PbMg2SnO6 (space group R3) by r2SCAN -> electron effective mass 0.33 m_e
trigonal C1 N2 Pa2 (space group P$\bar{3}$m1) by r2SCAN -> formation energy -1.4 eV/atom
NiAs-type ZrTe by r2SCAN+rVV10 -> volume 24 Å³/atom [expt.: volume = 22.75 Å³/atom (diffraction)]
hexagonal Ca1 Hg4 Sr1 (space group P6/mmm) by isotropic Eliashberg theory in PBEsol -> superconducting temperature by isotropic Eliashberg theory 0.4 K
orthorhombic O7 P2 Pb1 (space group P2$_{1}$2$_{1}$2$_{1}$) by r2SCAN (remark: without LO-TO splitting) -> highest zone-center phonon 1237 cm-1
rhombohedral Cl3 Cu1 Mg1 (space group R$\bar{3}$c) by r2SCAN -> formation energy -1.5 eV/atom
Zn3GeP2S2 (space group Pmc21) by a calculation of effective masses (r2SCAN on HSE06's structure, without spin-orbit coupling) -> hole mass in the lightest direction 0.22 mₑ, hole mass in the heaviest direction 12.72 mₑ, holes' distance to the next band at their edge 0.32 eV, electrons' least distance to the next band, among the states near their edge 0.07 eV, holes' least distance to the next band, among the states near their edge 0.25 eV, mean mass of the heavier carrier in r2SCAN 0.53 mₑ
wurtz-stannite Li$_{2}$CdGeO$_{4}$ by PBE, averaged at 300 K -> mean hole mass 3.26 mₑ
trigonal C2 K1 O2 Zr3 (space group P3m1), wavelength: 633, thickness: 10 by PBEsol -> least plasma energy over polarisations 0.17 eV, width of the clear window above the lowest plasmon 0.10 eV, reflectance at 633 nm 39 %, plasmonic quality −ε1/ε2 at 633 nm 0.00, lightness L* 57, redness a* 16
rhombohedral Cu8 Ge6 Li15 (space group R$\bar{3}$m) by BEEF-vdW -> formation energy -0.3 eV/atom
tetragonal Fe1 Ga7 Pt1 Sc1 (space group I4mm) by r2SCAN -> volume 17 Å³/atom
trigonal K1 O9 Ta1 W2 (space group P3m1) by r2SCAN -> electronic permittivity 5.13, lowest optical vibration 125 cm⁻¹, highest vibration at Γ, with the longitudinal shift 1018 cm⁻¹, largest principal refractive index 2.30, largest principal Born charge of Ta 8.77 e
Ca(OH)F (space group P213), gap: G0W0 by the Bethe-Salpeter equation (on r2SCAN's bands) -> binding energy of the lowest singlet exciton by the Bethe-Salpeter equation 1.127 eV, height of the first bright exciton above the lowest singlet 0.000 meV, separation of the lowest singlet from the first that isn't dark 0.000 meV, total oscillator strength of the first bright exciton 4.48 per nm³, best-polarised oscillator strength of the first bright exciton 4.5 per nm³, height of the lowest singlet exciton above the lowest triplet 211.2 meV
orthorhombic Hg2 O4 Si1 (space group Fddd) by r2SCAN+rVV10 -> calculated least direct gap 1.83 eV
CuNH2 (space group Cmcm) by optB86b-vdW -> volume 11 Å³/atom
HgZn(SeCN)4 (space group I-4) by r2SCAN (remark: without LO-TO splitting) -> highest zone-center phonon 2209 cm-1
orthorhombic B6 Os8 Y3 (space group Fmmm) by r2SCAN+rVV10 -> share of sunlight that a flat surface absorbs 41 %, plasmonic quality −ε1/ε2 at 633 nm 0.28, reflectance at 633 nm 60 %, transmittance of daylight through a film 10 nm thick 29 %, contrast of the reflectance between polarisations at 633 nm 9 points, ratio of the second-greatest to the greatest of the three principal plasma energies 0.99
monoclinic P2 Si3 (space group C2/m) by r2SCAN -> volume 23 Å³/atom
rhombohedral Al1 Lu2 Mn3 (space group R$\bar{3}$m) by r2SCAN -> formation energy -0.3 eV/atom
tetragonal Ge1 K2 Se4 Zn1 (space group I$\bar{4}$) by r2SCAN+rVV10 -> volume 28 Å³/atom
ScTiTaO6 (space group Cmmm) by r2SCAN -> formation energy -3.4 eV/atom
trigonal La4 O5 Pt1 (space group P$\bar{3}$m1) by r2SCAN -> shear modulus 39 GPa, Young's modulus 106 GPa
Cs2WO4 (space group Fd-3m) by r2SCAN -> volume 23 Å³/atom
trigonal Ca1 O6 Sb2 (space group P321) by r2SCAN -> hole mass in the heaviest direction 27.66 mₑ, holes' distance to the next band at their edge 0.10 eV, electrons' least distance to the next band, among the states near their edge 2.16 eV, holes' least distance to the next band, among the states near their edge 0.00 eV, distance from the electrons' edge to the other spin's 0.00 eV, distance from the holes' edge to the other spin's 0.00 eV
rock-salt CrN (space group Fm$\bar{3}$m), transition: Néel by r2SCAN fit to orders -> Curie-Weiss temperature by the fit to orders -1493 K
NaTaO3 (space group R3c) by r2SCAN -> hydrostatic piezoelectric coefficient 13.6 pC/N, least principal strain coefficient in a field along the polar axis -5.7 pC/N, largest piezoelectric shear coefficient 45.9 pC/N, largest coupling of a shear thickness vibration 15.6 %
K3OBr (space group C2/m) by r2SCAN -> magnetic moment 0.0 μB/atom
orthorhombic CaZrO$_{3}$ by r2SCAN -> highest vibration at Γ, without the longitudinal shift 770 cm⁻¹, scattering efficiency of the strongest Raman line between 120 and 400 cm⁻¹ 34.3 10⁻⁹ per cm and steradian, scattering efficiency of all the Raman lines between 120 and 400 cm⁻¹, longitudinal ones aside 146.9 10⁻⁹ per cm and steradian, share of the strongest Raman line between 120 and 400 cm⁻¹ in the spectrum's area 12 %
V2GaAl5 (space group P-4m2) by r2SCAN -> root-mean-square Fermi velocity 1.81 10⁵ m/s
tetragonal Li2 Mg1 Pt4 Zn1 (space group P4/mmm) by r2SCAN -> density 13.15 g/cm³, energy above competing phases 55 meV/atom, cohesive energy 4.29 eV/atom, states at Fermi level 0.28 per eV per atom
CaYSi4 (space group I-4m2) by r2SCAN with the coupling to phonons -> Sommerfeld coefficient γ in r2SCAN 7.26 mJ/(mol K²)
trigonal I5 La3 Li2 (space group P$\bar{3}$m1) by PBEsol -> rise of pressure for each kelvin at fixed volume and 300 K by PBEsol 2.65 MPa/K, adiabatic warming under pressure at 300 K by PBEsol 14.8 K/GPa